Computed values

SevenNet-l3i5 (machine-learned potential) gives TiWCo6 (P-6m2, no. 187) a volume per atom of 11.6 A^3/atom.
DFT-PBEsol gives YScNi2Bi2 (P-4m2, no. 115) a volume per atom of 20.7 A^3/atom.
DFT-PBEsol predicts that rhombohedral Sb (R-3m) (-1.5% biaxial strain in the (10-10) plane) has a volume per atom of 29.3 A^3/atom. Measurements on unstrained Sb (R-3m) find a volume of 29.96 Å³/atom (4 K, diffraction).
MACE-MPA-0 (machine-learned potential) gives TaNbC2 (P-6m2) a volume per atom of 11.7 A^3/atom.
DFT-r2SCAN predicts that NaTaAs2 (R-3m, no. 166) has a volume per atom of 21.0 A^3/atom.
DFT-r2SCAN gives antifluorite Rb2S (Fm-3m) a volume per atom of 39.2 A^3/atom. In experiments on it, the volume is 37.31 Å³/atom (diffraction).
DFT (LDA) gives luzonite Ga0.75Al0.25As (P-43m, no. 215) a volume per atom of 22.3 A^3/atom.
Tersoff (force field) predicts that GaN (-1% biaxial strain in the (0001) plane) has a volume per atom of 11.2 A^3/atom. As measured, unstrained GaN (P63mc) has a volume of 11.52 Å³/atom (diffraction).
PET-OMAD-S (machine-learned potential) gives TlBiS2 (R-3m, no. 166) a volume per atom of 26.1 A^3/atom. Measurements on it find a volume of 26.59 Å³/atom (295 K, diffraction).
PBE+D3(BJ) gives GaBP2 (R3m) (+3% biaxial strain in the (0001) plane) a volume per atom of 16.4 A^3/atom.
MACE-MPA-0 (machine-learned potential) predicts that ordered Hf0.5Zr0.5MoN2 (P4/mmm, no. 123) has a volume per atom of 11.2 A^3/atom.
DFT (LDA) predicts that 3C-SiC (F-43m) (+0.8% uniaxial strain along [110]) has a volume per atom of 10.3 A^3/atom. In experiments on unstrained SiC (F-43m), the volume is 10.35 Å³/atom (diffraction).
DFT-PBE gives B2 HfRu (Pm-3m) a volume per atom of 17.1 A^3/atom. In the lab, it shows a volume of 16.77 Å³/atom (diffraction).
EAM (force field) gives Ta2W3 (R-3m) a volume per atom of 16.6 A^3/atom.
DFT-PBEsol gives GaSb (+1% biaxial strain in the (001) plane) a volume per atom of 28.8 A^3/atom.
SCAN gives ScNi2In (Fm-3m, no. 225) a volume per atom of 14.8 A^3/atom.
PET-MAD-S 1.6 (machine-learned potential) predicts that ZnSe (+2.4% biaxial strain in the (001) plane) has a volume per atom of 23.2 A^3/atom. As measured, unstrained ZnSe (F-43m) has a volume of 22.76 Å³/atom (diffraction).
PET-OMAD-S (machine-learned potential) gives beta-SrBr2 a volume per atom of 32.5 A^3/atom. Experimentally, SrBr2 (P4/n) has a volume of 32.22 Å³/atom (diffraction).
LAK predicts that Li2AuGa (F-43m) has a volume per atom of 15.3 A^3/atom. Measurements on Li2AuGa (F-43m) find a volume of 14.81 Å³/atom (diffraction).
DFT-PBEsol gives Heusler TaNi2Ga a volume per atom of 12.9 A^3/atom. Measurements on it find a volume of 13.05 Å³/atom (diffraction).
PET-OMAD-S (machine-learned potential) gives B2AsN (P-4m2, no. 115) a volume per atom of 9.5 A^3/atom.
DFT-PBE gives Ir (at 12 GPa) a volume per atom of 14.1 A^3/atom. In the lab, Ir (Fm-3m) at ambient pressure shows a volume of 14.15 Å³/atom (diffraction).
DFT-PBE gives CsCl (P63/mmc, no. 194) a volume per atom of 54.0 A^3/atom. When CsCl (Pm-3m) is measured, the volume is 35.04 Å³/atom (diffraction).
DFT-PBEsol predicts that half-Heusler ZrNiSn (F-43m, no. 216) has a volume per atom of 18.6 A^3/atom. Experiment gives ZrNiSn (F-43m) a volume of 18.91 Å³/atom (diffraction).